cementite-type Pd3Si was studied in r2SCAN+rVV10, where its mean atomic volume equals 14.3 Å3/atom. Within DFT (PBE), CsGeB3O7 in Pna21, orthorhombic is found to have a ΔHf of -2.23 eV per atom. Within revPBE, alpha-Bi2Mg3 in P-3m1, trigonal is found to have an a-axis lattice constant of 4.752 Å and a lattice constant c of 7.497 Å. As measured, it has a = 4.68 Å (α hP5). Within HSEsol, La2ZrS5 in Pnma is found to have an a-axis lattice constant of 11.366 Å, a b-axis lattice constant of 8.170 Å and a lattice constant c of 7.323 Å. Experimentally, La2ZrS5 (Pnma) has a = 11.478, b = 8.201, c = 7.38 Å (100 K, diffraction, on the paper's own axes). double perovskite NbInSr2O6 in P21/c, monoclinic was studied in PBE+D3, where its ΔHf equals -2.69 eV per atom. CuBiOSe in P4/nmm, tetragonal was studied in rVV10, where its theoretical smallest valence-to-conduction band separation at the same k-point equals 0.23 eV. strontium hexaferrite (Fe12SrO19) was studied in r2SCAN+D3 (remark: D3 may have made this false; without LO-TO splitting), where its highest phonon wavenumber at q = 0 (without LO–TO splitting) equals 707 cm⁻¹. As measured, Fe12SrO19 (hexagonal M-type hexaferrite, P63/mmc) has a highest zone-centre phonon of 734 cm⁻¹ (film, 300 K, Raman). Cr2FeO4 in Fd-3m, cubic was studied in MS2, where its ΔHf equals -2.03 eV per atom. As measured, it has a formation enthalpy of -341.9 kcal/mol (298 K). Within SCAN, W2BiErO9 in Pnma, orthorhombic is found to have a ΔHf of -2.47 eV per atom. Within r2SCAN0, demicheleite-(I) (BiSI) is found to have a mean atomic volume of 32.4 Å3/atom. When it is measured, the volume is 29.62 Å³/atom (diffraction). ErSi2 in P6/mmm, hexagonal was studied in DFT (PBEsol), where its mean atomic volume equals 18.1 Å3/atom. otavite (CdCO3) in R-3c, rhombohedral was studied in revTPSS, where its theoretical bandgap energy equals 2.92 eV.